ordered Hf0.5Zr0.5S2, 2D sheet | PET-MAD-S 1.6+D3(BJ) (machine-learned potential) | ΔHf: -1.82 eV atom⁻¹
MgSnN2 in R3m | DFT-HSE06 | calculated largest eigenvalue gap in the neighborhood of the Fermi level: 0.871 eV | calculated gap between the highest occupied and lowest unoccupied levels: 0.871 eV; vs experiment: MgSnN2 (alloy, Fm-3m): band gap 2.3 eV
ordered HgS0.5Se0.5 in P6_3mc, (10-10)-oriented surface, thickness t = 3.8 Å | DFT (LDA) | calculated band gap: 0.87 eV
2H-tungsten ditelluride, 2D sheet, 2L | rev-vdW-DF2 | cleaving energy: 0.35 J m-2
B20 CoSi in P213, neutral Si vacancy, 32-atom cell | DFT-PBE (remark: doubtful: the result may have an error that comes from the set-up or the analysis) | average outward movement of the atoms coordinating the defect site: -0.018 angstrom
rock-salt HfN in Fm-3m, neutral N vacancy, 32-atom cell | rev-vdW-DF2 | density of electronic states g(E) within roughly 0.4 eV on either side of the Fermi level: 0.321 states/eV per atom
Al3P2As in P3m1, Te substituting for As, 1 in 4 | DFT-PBEsol (remark: doubtful: it includes the strain energy of another functional's geometry) | energy of substitution: 1.06 eV
WSSe in R3m, 2D sheet, 3L | DFT-HSE06 (remark: doubtful) | valence band maximum below the vacuum level: 6.05 eV
ZnSnN2 in P-6m2, (11-20) surface, 3.6 Å film | PET-OMat-S (machine-learned potential) | surface energy σ: 0.92 J m-2
hexagonal LaCl3 in P63/m | PET-OMat-S (machine-learned potential) | volume per atom: 27.3 Å3/atom
ThS3 in P2_1/m | rVV10 (remark: doubtful) | hole effective mass (harmonic mean over directions): 1.509 m_e
InPd2As in Pmn2_1, (100)-oriented surface, thickness t = 7.1 Å | DFT-PBEsol (remark: doubtful: it includes the strain energy of another functional's geometry) | surface energy σ: 1.26 J m-2
ordered Sn0.25Ge0.375Si0.375 in P3m1 | DFT-PBEsol | lattice parameter a: 4.103 angstrom | c lattice constant: 13.41 angstrom
NbVN2 in P3m1, (11-20)-oriented surface, thickness t = 4.7 Å | DFT-PBE | mean NN distance: 1.898 angstrom | film thickness t from the outermost nuclear positions: 3.319 angstrom | minimum nearest-neighbour distance: 1.847 angstrom
GaAlCu2Se4 in I-4, neutral gallium-on-aluminum antisite defect (Ga_Al), 40-atom supercell, elemental reference states | PBE+D3 (remark: doubtful: it includes the strain energy of another functional's geometry) | formation energy: 0.57 eV
SnHfS4 in P-3m1, hafnium-site niobium (Nb_Hf), sublattice concentration 1/4 | r2SCAN+D3(BJ) (remark: doubtful) | total spin moment per cell: 1.006 μ_B | maximum spin magnetic moment on a single atom: 0.616 μ_B
1T-MnLi2O2, oxygen-site nitrogen (N_O), with 16.7% nitrogen | DFT-PBEsol | total spin moment per cell: 14 μ_B
In3NAsSb in P3m1, (11-20)-oriented surface, thickness t = 6.3 Å | DFT-PBEsol | E_vac − E_CBM: 4.56 eV
GaInSeTe, neutral selenium-on-tellurium antisite defect (Se_Te) in a sheet, 36 atoms/cell | DFT-PBEsol (remark: doubtful) | valence band maximum below the vacuum level: 5.03 eV
Cs2SiF6 in Fm-3m, (110) surface, 12.5 Å film | DFT-r2SCAN | E_vac − E_CBM: 0.71 eV
InKTe2 in I4/mcm | GW (G₀W₀@PBE) | calculated band gap: 1.74 eV
VTi3O8 in Pm, oxygen-site nitrogen (N_O) (site 3 of 8), sublattice concentration 1/16 | PBE+U | total spin moment per cell: 1 μ_B | maximum spin magnetic moment on a single atom: 0.995 μ_B
Mo2Te3Se, sheet | rSCAN (remark: doubtful) | workfunction: 4.52 eV
TiHfSr2O6 in Fm-3m | DFT-PBEsol | one-third of the trace of the high-frequency dielectric tensor: 5.225 | orientationally averaged refractive index in the long-wavelength limit: 2.286 | extraordinary minus ordinary refractive index: 0.000
tungsten disulfide in Cm | DFT (LDA) | calculated band gap: 0.82 eV; vs experiment: WS2 (P63/mmc): band gap 1.35 eV (indirect)
ordered In0.8Ga0.2Sb in Imm2, (100)-oriented surface, thickness t = 9.1 Å | PW91 | valence band maximum below the vacuum level: 4.47 eV
zirconia in Pca2_1, (010)-oriented surface, thickness t = 10.2 Å | DFT (LDA) (remark: doubtful: it includes the strain energy of another functional's geometry) | surface energy σ: 2.01 J m-2; vs experiment: ZrO2 (monoclinic, P21/c): mean surface energy 2.9 J/m² (surface enthalpy, hydrated surface, averaged over facets, calorimetry on nanoparticles)
Nb2TaC3 in Immm | SevenNet-0 (machine-learned potential) | ΔHf: -0.57 eV atom⁻¹
ordered Ga0.5Al0.5As in Cm, (010)-oriented surface, thickness t = 10.1 Å | HSE06@PBE | E_vac − E_CBM: 4.15 eV
alpha-VSO5, neutral oxygen vacancy (Vac_O) (1-fold site), 28 atoms/cell | DFT-PBEsol (remark: doubtful: two programs disagree under PBEsol) | maximum spin magnetic moment on a single atom: 1.251 μ_B
Bi2Sb2S3Te3 in C2/m, 2D sheet, 1 layer thick | PBE+D3(BJ) | hole effective mass (harmonic mean over directions): 0.769 m_e
ordered W0.5Mo0.5S2 in P-6m2, sulfur-site chlorine (Cl_S) (next to 3 Mo), with 2.78% chlorine | rev-vdW-DF2 | calculated largest eigenvalue gap in the neighborhood of the Fermi level: 0.740 eV | calculated gap between the highest occupied and lowest unoccupied levels: 0.000 eV; vs experiment: undoped W0.5Mo0.5S2 (alloy, P63/mmc): band gap 1.4 eV (photoluminescence at ambient conditions)